Computed values

Q: What does DFT (PBE) give for sinoite (Si$_2$N$_2$O) (-1% uniaxial strain along [100])?
A: The volume is 12.1 A^3/atom.
As measured, unstrained Si2N2O (Cmc21) has a volume of 11.82 Å³/atom (diffraction).

Q: What does MEAM (force field) give for zincblende AlN (+2.4% uniaxial strain along [111])?
A: The volume is 10.5 A^3/atom.
Measurements on unstrained AlN (P63mc) find a volume of 10.43 Å³/atom (diffraction).

Task: estimate the PBE+D3(BJ) result for ReWS$_3$Se [P3m1, #156].
Answer: volume 18.0 A^3/atom

Q: What does DFT (PBEsol) give for NbTaN$_2$ [P3m1, #156]?
A: The volume is 12.8 A^3/atom.

Q: What does Stillinger-Weber (force field) give for Zn$_8$S$_7$Se [P3m1, #156]?
A: The volume is 20.2 A^3/atom.

Q: What does DFT (PBEsol) give for Ni$_2$GeSi [P2$_1$/m, #11]?
A: The volume is 12.5 A^3/atom.

Q: What does PET-OMat-S (machine-learned potential) give for tetragonal HgAg$_2$I$_4$ (+2.4% biaxial strain in the (001) plane)?
A: The volume is 40.8 A^3/atom.
In experiments on unstrained HgAg2I4 (I-4), the volume is 36.01 Å³/atom (diffraction).

Q: What does DFT-LDA give for rocksalt HfN [Fm$\bar{3}$m, #225]?
A: The volume is 11.2 A^3/atom.
When it is measured, the volume is 11.53 Å³/atom (diffraction).

Q: What does PET-OMat-S (machine-learned potential) give for face-centered cubic Au?
A: The volume is 17.9 A^3/atom.
Experimentally, it has a volume of 16.88 Å³/atom (293 K, diffraction).

Task: estimate the DFT (PBE) result for L10 NiPd [P4/mmm].
Answer: volume 13.2 A^3/atom

Q: What does DFT (PBE) give for Pt$_7$ZrSi$_5$Ge$_3$ [Pm, #6]?
A: The volume is 16.5 A^3/atom.

Q: What does DFT (PBE) give for WPb$_3$O$_5$BrCl [Cmcm, #63]?
A: The volume is 19.8 A^3/atom.